| Formula | Symmetry | System | Method | Remark | Bulk modulus K [GPa] | observed |
|---|---|---|---|---|---|---|
| YC6 | P63/mmc, no. 194 | - | MACE-MPA-0 (machine-learned potential) | - | 189 | - |
| IrCoSi2 | P21, no. 4 | - | PET-OMat-S (machine-learned potential) | - | 234 | - |
| ZrGeSi2O8 | C2/m | - | DFT (PBEsol) | - | 253 | - |
| HfTi2CN2 | P3m1, no. 156 | - | PET-OMAD-S (machine-learned potential) | - | 250 | - |
| luzonite-type Ga3InAs4 | - | - | DFT (PBE) | - | 59 | - |
| Sc2YN3 | P-3m1, no. 164 | - | DFT (PBEsol) | - | 195 | - |
| SnCa3S | Pm-3m, no. 221 | on the lattice of Ca3GeS | PET-OMAD-S (machine-learned potential) | - | 47 | - |
| Nb3S4 | P63/m, no. 176 | - | DFT (r2SCAN) | - | 93 | - |
| hexagonal tungsten silicide | - | - | CHGNet 0.3.0 (machine-learned potential) | - | 135 | WSi2 (I4/mmm): bulk modulus 222 GPa |
| HgNdMgNa | F-43m, no. 216 | - | DFT (PBEsol) | not the ground state | 31 | - |
| GaInAsBi | R3m, no. 160 | - | PET-OMAD-S (machine-learned potential) | - | 46 | - |
| Sc3Al2InN6 | P31m | - | PET-OMat-S (machine-learned potential) | - | 146 | - |
| NbN (niobium(III) nitride) | I41md, no. 109 | - | PET-OMat-S (machine-learned potential) | - | 312 | NbN (hexagonal epsilon, P63/mmc): bulk modulus 373 GPa (ceramic, 300 K, ultrasonic measurements) |
| In2ScAlO4 | P-3m1 | - | revPBE | - | 115 | - |
| GaIn3Sb4 | P-43m, no. 215 | - | DFT (LDA) | - | 50 | - |
| ZnAc2Ge | Fm-3m, no. 225 | - | DFT (PBEsol) | - | 52 | - |